First-principles data

Calculations on a 2D form of CrTa3Te8 with DFT (r2SCAN) (remark: not the ground state) yield a work function φ of 4.87 eV.

Calculations on a 2D form of S2Se2TaZr (Pm) (2 layers) with r²SCAN+D3(BJ) (remark: doubtful) yield a DOS within ~0.2 eV of E_F of 0.397 states/eV per atom.

With PET-MAD-S 1.6+D3(BJ) (machine-learned potential), we obtain for AsNbPTa (Pc) a bulk modulus B of 171 GPa.

With DFT (PBEsol), we obtain for CdHg4Te5(11-20) (R3m) (6.9 Å film) a valence band maximum below the vacuum level of 4.95 eV.

With DFT (PBE), we obtain for a neutral aluminum vacancy (V_{Al}) (site 3 of 5) in Al5GaP6 (P3m1) (36-atom cell) (remark: doubtful) a total magnetization of the cell of 0.926 μ_B.

Calculations on a 2D form of β-GaS (4 layers) with r²SCAN+D3(BJ) yield an average nearest-neighbor distance of 2.326 Å, a thickness excluding van der Waals radii of 27.93 Å and an average interlayer spacing of 7.784 Å.

Calculations on zinc-blende CdO(110) (7.1 Å film) with DFT (r2SCAN) yield an electron affinity χ of 5.01 eV.

With Tersoff (force field), we obtain for moganite (O2Si) (C2/c) a cell volume per atom of 14.1 A^3/atom. When it is measured, the volume is 12.67 Å³/atom (298 K, diffraction).

With DFT (LDA), we obtain for GeNi2Si(001) (P21/m) (11.5 Å film) (remark: doubtful) a DOS within ~0.2 eV of E_F of 0.452 states/eV per atom.

With DFT (r2SCAN), we obtain for As2BaMn2 (I4/mmm) a DOS within ~0.4 eV of E_F of 0.077 states/eV per atom and a maximum site-projected spin moment of 3.780 μ_B. Measurements on it find an ordered moment of 3.88 μB (for Mn, at 10 K, by neutron diffraction, on a powder).

Calculations on Al2AsP(010) (Pmc21) (13.6 Å film) with DFT (PBE) (remark: doubtful: it includes the strain energy of another functional's geometry) yield a surface energy of 0.66 J/m2.

Calculations on a tungsten atom occupying a titanium lattice site (W_{Ti}) in Hf2N4TiZr (P2/m) (1 in 4) with DFT (PBE) yield a DOS within ~0.4 eV of E_F of 0.360 states/eV per atom.

With SevenNet-0 (machine-learned potential), we obtain for Hf3N4Zr (Imm2) a min. optical phonon freq. at Γ (imag. as negative) of 103.6 cm^-1.

Calculations on B2CoFe(100) (I-4m2) (7.3 Å film) with DFT (PBEsol) yield an average nearest-neighbor distance of 1.921 Å, a separation of the film's two opposite outermost atomic planes of 5.742 Å and a shortest interatomic distance d_min of 1.758 Å.

Calculations on As2Ga3Sb (Imm2) with DFT (PBEsol) yield a formation energy of -0.24 eV per atom.

With DFT (LDA), we obtain for CsRbBr2 (P4/mmm) a computed band gap E_g of 4.49 eV.

Calculations on hcp Co(0001) (P63/mmc) (11.9 Å film) with DFT (PBEsol) yield an average nearest-neighbor distance of 2.402 Å, a separation of the film's two opposite outermost atomic planes of 9.859 Å and a shortest interatomic distance d_min of 2.394 Å.

Calculations on the (11-20) surface of InGaZnO4 (R3m) (8.4 Å film) with r²SCAN+rVV10 yield a valence band maximum below the vacuum level of 6.25 eV.

Calculations on HLi4N(110) (I41/a) (3.4 Å film) with LAK yield a valence band maximum below the vacuum level of 2.86 eV.

With revPBE+D3(BJ), we obtain for Cd2SSe(11-20) (P3m1) (4.3 Å film) a valence band maximum below the vacuum level of 5.93 eV.

With DFT (PBE), we obtain for the (110) surface of B2 PdCu (Pm-3m) (10.5 Å film) (remark: doubtful) a DOS within ~0.2 eV of E_F of 0.659 states/eV per atom.

With DFT (PBEsol), we obtain for GeS(11-20) (R3m) (11.3 Å film) an average nearest-neighbor distance of 2.444 Å, a separation of the film's two opposite outermost atomic planes of 9.356 Å and a shortest interatomic distance d_min of 2.389 Å.

Calculations on a neutral mercury-on-magnesium antisite defect (Hg_{Mg}) in F4HgMg (Cmmm) (under -0.8% of biaxial strain in the (100) plane ({110} on the underlying tetragonal axes), 24-atom cell, from the pure elements) with PBE+D3(BJ) (remark: doubtful: it includes the strain energy of another functional's geometry) yield a formation enthalpy of 6.29 eV.

Calculations on AgO(001) (I41/a) (9.2 Å film) with MACE-MPA-0 (machine-learned potential) yield a surface energy of 0.58 J/m2.